Calculated properties

formula	symmetry	system	functional	remark	result	experiment
SnSi7	I-42m	on the lattice of GeSi7	M11	-	calculated band gap 4.73 eV	-
Mg2ZnAs2	P3m1, #156	-	PET-MAD-S 1.6 (machine-learned potential)	-	mean lattice thermal conductivity at 300 K 1.777 W/(m K); lattice thermal conductivity across the c axis at 300 K 2.086 W/(m K); lattice thermal conductivity along the c axis at 300 K 1.159 W/(m K); mean lattice thermal conductivity at 300 K with a single isotope of each element 1.794 W/(m K)	-
SBr	Aea2, #41	at 6 GPa	PET-OMat-S+D3(BJ) (machine-learned potential)	without LO-TO splitting	highest zone-center phonon frequency 532 cm⁻¹	-
Sc5Co4Ni	P4/mmm, #123	-	r²SCAN+rVV10	-	density of states within about 0.2 eV of the Fermi level 0.381 states/eV per atom; spin polarisation near the Fermi level 28.30 %; largest spin moment on one atom 1.119 μB	-
ordered Ga0.25Al0.75	Cmmm, #65	-	MACE-MPA-0 (machine-learned potential)	-	formation energy 0.02 eV per atom	-
SrSiO3	Pm-3m, #221	-	MACE-MPA-0 (machine-learned potential)	-	volume 10.1 Å³ per atom	SrSiO3 (C2/c): volume 14.92 Å³/atom (293 K, diffraction)
ordered BeCd0.5Hg0.5Se2	I-4, #82	-	DFT (PBEsol)	-	lowest optical phonon at the zone centre (negative if imaginary) 46.24 cm⁻¹; mean electronic relative permittivity 7.972; long-wavelength refractive index (mean over directions) 2.823	-
hcp Rh	-	-	DFT (r2SCAN)	-	density of states within about 0.2 eV of the Fermi level 1.621 states/eV per atom; mean Fermi velocity 4.164 10⁵ m/s; shear modulus (Hill average) 109.0 GPa; Young's modulus (Hill average) 289.4 GPa; elastic constant C11 458.8 GPa; elastic constant C12 176.2 GPa	Rh (fcc, Fm-3m): shear modulus 147 GPa, Young's modulus 379 GPa